NaLuO2 (R-3m): theory against experiment

Lattice constant a: calculated: DFT (PBE) 3.349 Å; r2SCAN meta-GGA 3.317 Å; HSE06 hybrid DFT 3.33 Å | expt.: 3.352 Å; 3.334 Å (powder XRD); 3.322 Å
Lattice constant c: calculated: DFT (PBE) 16.71 Å; HSE06 hybrid DFT 16.53 Å; r2SCAN meta-GGA 16.44 Å | expt.: 16.549 Å (powder XRD); 16.52 Å (α-NaFeO2 type)